Benchmark for C3H14F2N2O13S2U2 (P21)

Volume
- expt.: 10.41 Å³/atom (150 K, diffraction)
- calculated, r2SCAN+rVV10: 10.18 Å³/atom